chernovite (yttrium orthoarsenate)
functional: vdW-DF2
cell volume per atom: 14.0 Å3/atom
experiment: volume = 12.40 Å³/atom (diffraction)

sodium lutetium sulfide (NaLuS2) in No. 166
functional: rVV10
cell volume per atom: 21.9 Å3/atom
experiment: volume = 21.69 Å³/atom (300 K, diffraction)